How well do first-principles methods describe B2 PuRu?

Density. Calculations give 14.79 g/cm³ with PBE and 14.6 g/cm³ with r2SCAN. In the lab it is 14.87 g/cm³ (CsCl type, from X-ray cell).

Volume. Calculations give 19.38 Å³/atom with PBE and 19.6 Å³/atom with r2SCAN. Measurements give 19.03 Å³/atom (diffraction).